First-principles data

According to PBE+SOC, cubic Au in Fm-3m has an average DOS within approximately ±0.2 eV of the Fermi level of 0.295 states/eV per atom and a Fermi-surface average of vF of 13.03 10⁵ m/s.
According to PBEsol, Ta3WC4 in Pm-3m has an average DOS within approximately ±0.2 eV of the Fermi level of 0.345 states/eV per atom, a G_Hill of 239.8 GPa, an aggregate Young's modulus Y (VRH) of 587.7 GPa, an elastic stiffness c11 of 836.7 GPa, an elastic stiffness c12 of 116.7 GPa and an elastic stiffness c44 of 181.7 GPa.
According to PW91, rhombohedral ordered Hg0.2Zn0.8S in R3m has a conduction-band effective mass of 0.14 mₑ.
According to PBEsol, L12 Fe3Ge has a volume per atom of 11.6 Å³/atom. Measurements on Fe3Ge (P63/mmc) find a volume of 12.21 Å³/atom (diffraction).
At the PET-OMAD-S+D3(BJ) (machine-learned potential) level, tetragonal PbSrTi2O6 in P4mm (-3% uniaxial strain along [110]) (remark: doubtful: it relaxed to a cell whose proportions differ from the given one's by over 8%) shows a strain energy per atom of 8.739 meV atom⁻¹ and a uniaxial stress σ (positive in tension) of -8.024 GPa.
At the r2SCAN level, TaW2MoN4 in P-3m1 (-0.8% biaxial strain in the (0001) plane) shows a calculated electronic band gap of 0.00 eV.
According to PBEsol, beta-Ti3Au has a lowest zone-center optical phonon frequency (negative if imaginary) of 107.5 cm-1.
According to MACE-MPA-0 (machine-learned potential), TaP in P-6m2 (on the lattice of MoP) (remark: without LO-TO splitting) has a top zone-centre optical mode of 338 cm-1. Experiment gives unstrained TaP (I41md) a highest zone-centre phonon of 411 cm⁻¹ (single crystal, Raman at room temperature).
At the LDA level, trigonal NiBr2 in P-3m1 shows a bulk modulus B0 of 31 GPa. Experimentally, NiBr2 (R-3m) has a bulk modulus of 26.8 GPa.
According to HSE06@PBE, an ultrathin sheet of Sb2Te3 has a calculated smallest direct gap of 1.312 eV.
At the GW (G0W0 from PBE) level, alpha-GeSe (+1.5% uniaxial strain along [001], other dimensions held) shows a calculated smallest direct gap of 1.245 eV. In the lab, unstrained GeSe (Pnma) shows a smallest direct gap of 1.15 eV (single crystal, room-temperature absorption).
According to PET-OMAD-S (machine-learned potential), tetragonal Co2ZrSi2 in I4/mmm (+1.5% biaxial strain in the (001) plane) has a strain energy per atom of 5.962 meV atom⁻¹ and an average in-plane stress (σxx + σyy)/2 (tensile > 0) of 4.741 GPa.
At the PBE+SOC level, an ultrathin sheet of TaWS2Se2 (-1.6% uniaxial strain in its plane, at right angles to a shortest lattice vector) (remark: doubtful) shows a work function of 5.49 eV.
According to PBEsol, LaScNiO4 in I4mm (at 4 GPa) has a ΔV/V of -2.296 %.
According to PBE+D3(BJ), hexagonal GaS (-2.25% biaxial strain in the (0001) plane) has a volume per atom of 20.7 Å³/atom. Experiment gives unstrained GaS (P63/mmc) a volume of 21.57 Å³/atom (diffraction).
According to EAM (force field), B2 CoFe has a volume per atom of 11.4 Å³/atom. Measurements on CoFe (Pm-3m) find a volume of 11.66 Å³/atom (diffraction).
According to PBE0@PBE, tetragonal K3TaO8 in I-42m (+1.6% biaxial strain in the (001) plane) has a calculated electronic band gap of 6.31 eV.
According to r2SCAN, orthorhombic IrPtGe2 in Pmn2_1 has a longest Ir–neighbour distance in the first coordination sphere of 3.116 Å.
According to PET-OMat-S (machine-learned potential), TiVO4 in Pc (+3.38% shear strain between [001] and [010]) has a strain energy per atom of 4.321 meV atom⁻¹ and a shear stress σs of 4.202 GPa.
According to PBEsol, orthorhombic In2Ga3AlSb6 in Pmm2 (+2.4% biaxial strain in the (100) plane) has a volume per atom of 31.7 Å³/atom.
At the r²SCAN+rVV10 level, orthorhombic Hf2NbCN2 in Imm2 shows an average DOS within approximately ±0.2 eV of the Fermi level of 0.304 states/eV per atom.
At the LDA level, CoAl in P213 (on the lattice of CoSi) shows an average DOS within approximately ±0.2 eV of the Fermi level of 0.667 states/eV per atom.
According to r2SCAN, SiGe5N8 in Pm (-0.75% biaxial strain in the (001) plane) has a volume per atom of 11.9 Å³/atom.
According to HSE06@PBE, monoclinic ZrSnO4 in C2 has a calculated smallest direct gap of 4.380 eV.